Task: estimate the TASK result for a two-dimensional crystal of MoTe2 in #187 (3-layer).
Answer: electron affinity 3.65 eV
As measured, MoTe2 (P63/mmc) has an electron affinity of 4.14 eV (film, 5.6 nm, UPS valence edge combined with the Tauc gap).

Q: What does r2SCAN meta-GGA give for UNiGa5 in #123 (remark: not the ground state)?
A: The density of states within about 0.4 eV of the Fermi level is 0.544 states/eV per atom, the spin polarisation near the Fermi level is 21.67 % and the largest spin moment on one atom is 2.063 μB.

Task: estimate the rVV10 result for NbSn2S6 in P-31m.
Answer: formation energy -0.67 eV per atom

Task: estimate the MACE-MPA-0 (machine-learned potential) result for a Mo atom occupying a Zr lattice site (7-fold site) in Zr3CoSi3 in #12 (1 in every 18 substituted).
Answer: substitution energy 1.76 eV

Q: What does HSE06 hybrid DFT give for Nb4Co5Sb5 in #82?
A: The calculated widest gap near the Fermi level is 1.501 eV and the calculated gap between filled and empty levels is 1.501 eV.

Task: estimate the r2SCAN meta-GGA result for the IrB(11-20) surface in #187 (t_film = 13.6 Å).
Answer: mean distance to the nearest neighbour 2.158 Å, distance between the film's outermost nuclei 12.04 Å and shortest distance between two atoms 2.049 Å

Q: What does v2-sregTM give for the (0001) surface of Fe3Si in P63/mmc (6.1 Å film)?
A: The work function is 4.88 eV.

Q: What does revTPSS give for ZnWSe4 in #30 (remark: doubtful: it includes the strain energy of another functional's geometry)?
A: The formation energy is -0.15 eV per atom.

Q: What does r2SCAN+D4 give for a neutral O monovacancy in RbO8 in #123 (O-rich limit, 36-atom supercell)?
A: The formation energy is 1.26 eV.

Q: What does DFT (PBEsol) give for Zr6Si2O15F in #8 (far configuration) (remark: doubtful: the reference from which the result counts may be unsound)?
A: The interaction energy of the pair (negative for attraction) is -0.909 eV.

Q: What does SCAN+rVV10 give for the (11-20) surface of NaDySe2 in R-3m (4.1 Å film)?
A: The largest spin moment on one atom is 4.926 μB.

Q: What does DFT (PBEsol) give for the (110) surface of InGa4Al in C2/m (11.8 Å film)?
A: The surface energy is 0.67 J/m².